Simulation summary

According to PET-MAD-S 1.6 (machine-learned potential), C1 Ge3 Pb1 Si3 in Pmm2, #25 (+1.2% equibiaxial strain in (100)) has a volume of 20.7 Å³ per atom.
At the HSE level, Os1 Pt2 in P-3m1, #164 shows a lowest optical phonon at the zone centre (negative if imaginary) of 80.03 cm⁻¹.
According to PET-OMat-S (machine-learned potential), MnIrPtAu in Pmmm (remark: not the ground state) has a lowest optical phonon at the zone centre (negative if imaginary) of 97.13 cm⁻¹.
Measurements on SiO2 (amorphous, fused quartz) find a thermal conductivity of 1.38 W/(m K) (300 K). Measurements on SiO2 (low quartz, P3121) find a thermal conductivity of 10.4 W/(m K) (single crystal, along c, 298 K). Measurements on SiO2 (quartz, P3121) find a thermal conductivity of 6.23 W/(m K) (single crystal, in the basal plane, 300 K). According to GGA-PBEsol, β-cristobalite SiO2 in I-42d, #122 (remark: doubtful: two programs disagree under PBEsol) has a mean lattice thermal conductivity at 300 K of 8.541 W/(m K), a lattice thermal conductivity across the c axis at 300 K of 8.674 W/(m K), a lattice thermal conductivity along the c axis at 300 K of 8.276 W/(m K) and a mean lattice thermal conductivity at 300 K with a single isotope of each element of 8.554 W/(m K).
According to GGA-PBEsol, Cd2 Ra1 Sb2 in P-3m1, #164 (external pressure of 2 GPa) has a calculated band gap of 0.00 eV.
According to GGA-PBEsol, hexagonal Ni3N (remark: without LO-TO splitting) has a highest zone-center phonon of 638 cm⁻¹.
At the HLE17 level, ZnCd2HgS4 in P-42m shows an electron effective mass of 0.19 electron masses.
According to GGA-PBEsol, Al1 Ru2 Sc2 in Immm, #71 (+0.8% equibiaxial strain in (001)) has a volume of 17.3 Å³ per atom.
According to GGA-PBEsol, Bi5SbWO12 in P1 (+4.5% biaxial strain in the (010) plane) has a lowest optical phonon at the zone centre (negative if imaginary) of 47.80 cm⁻¹, a mean electronic relative permittivity of 6.467 and a long-wavelength refractive index (mean over directions) of 2.543.
Measurements on La1 O4 Ta1 (monoclinic P21/c) find an electronic permittivity of 4.63 (ceramic, 300 K, infrared reflectivity fit). According to GGA-PBEsol, La1 O4 Ta1 in I4_1/a, #88 has a lowest optical phonon at the zone centre (negative if imaginary) of 57.91 cm⁻¹, a mean electronic relative permittivity of 4.569, a long-wavelength refractive index (mean over directions) of 2.138 and a birefringence (extraordinary less ordinary index) of -0.035.
At the GGA-PBEsol level, H5 K2 Na3 in C2/m, #12 shows a volume of 17.0 Å³ per atom.
According to HSE, Al1 Nb1 Ta1 in Imma, #74 has a formation energy of -0.15 eV per atom.
According to optPBE-vdW, Ag1 Cs1 Mg1 O2 in Cmme, #67 has a formation energy of -1.65 eV per atom.
At the GGA-PBEsol level, CsRbAu2O4 in Amm2 (at 2 GPa) shows a lowest optical phonon at the zone centre (negative if imaginary) of 52.50 cm⁻¹.
According to HSE, Mg1 Se2 in Pnnm, #58 (keeping the MgTe2 lattice) has a lowest optical phonon at the zone centre (negative if imaginary) of -33.36 cm⁻¹.
In experiments on unstrained LiNbO3 (R3c), the band gap is 4.09 eV (UV absorption edge). According to evGW@r2SCAN, ferroelectric LiNbO3 in R3c (+0.5% biaxial strain in the (11-20) plane) has a calculated band gap of 5.96 eV.
According to WC, Cs2CuAuI6 in I4/mmm has a calculated smallest direct gap of 1.008 eV.
At the LDA level, Nb1 S8 W3 in C2/m, #12 (remark: doubtful: it includes the strain energy of another functional's geometry) shows an energy of mixing from NbS2 and WS2 in the P-3m1 structure of -8.308 meV/atom.
According to GGA-PBEsol, Co3 Cs2 K1 Se6 in C2/m, #12 (remark: doubtful) has an electron effective mass of 0.30 electron masses.
Experimentally, unstrained MnPt3 (Pm-3m) has an ordered moment of 3.6 μB (for Mn, 77 K, neutron diffraction with magnetization). According to r2SCAN+rVV10, L12 MnPt3 (-0.8% equibiaxial strain in (110)) has a density of states within about 0.2 eV of the Fermi level of 0.700 states/eV per atom, a mean Fermi velocity of 4.785 10⁵ m/s, a spin polarisation near the Fermi level of 21.94 % and a largest spin moment on one atom of 4.027 μB.
According to vdW-DF2, Cd3 Mg3 Se5 Te1 in P3m1, #156 (remark: doubtful: the gap is so narrow that the bands may be crossed or inverted) has a calculated smallest direct gap of 0.138 eV.
At the r2SCAN+D3(BJ) level, C1 Hf2 Zr2 in P-3m1, #164 shows a density of states within about 0.2 eV of the Fermi level of 0.611 states/eV per atom.
As measured, Ba1 Cu2 Ge1 S4 (P3121) has a band gap of 2.47 eV (powder). At the r²SCAN level, Ba1 Cu2 Ge1 S4 in P3_121, #152 shows a calculated smallest direct gap of 1.464 eV.
According to r²SCAN, MgCdO2 in Pmmn has a volume of 11.3 Å³ per atom.